DFT results

DFT-PBEsol predicts that BeCd3Se4 (P-43m) has a mean κ_lat (T = 300 K) of 5.525 W m-1 K-1 and a directionally averaged lattice thermal conductivity at 300 K without isotope scattering of 5.695 W m-1 K-1.
GW (G₀W₀@r2SCAN) gives Sr2Sb2O2S3 (C2/m, no. 12) (+2.4% biaxial strain in the (001) plane) a computed band gap of 1.86 eV. In experiments on unstrained Sr2Sb2O2S3 (P21/c), the band gap is 2.44 eV (powder, diffuse reflectance).
DFT-PBEsol predicts that ordered ScSi0.5Ge0.5 (Amm2, no. 38) (+3.38% shear strain between [010] and [001]) has a density of electronic states g(E) within roughly 0.2 eV on either side of the Fermi level of 0.512 states/eV per atom, a Fermi-surface average of vF of 4.363 10⁵ m/s, an E_strain of 3.929 meV atom⁻¹ and a shearing stress of 2.046 GPa.
MVS predicts that Ag5Sn (R32) (+3.6% biaxial strain in the (10-10) plane, other dimensions held) has a density of electronic states g(E) within roughly 0.2 eV on either side of the Fermi level of 0.278 states/eV per atom.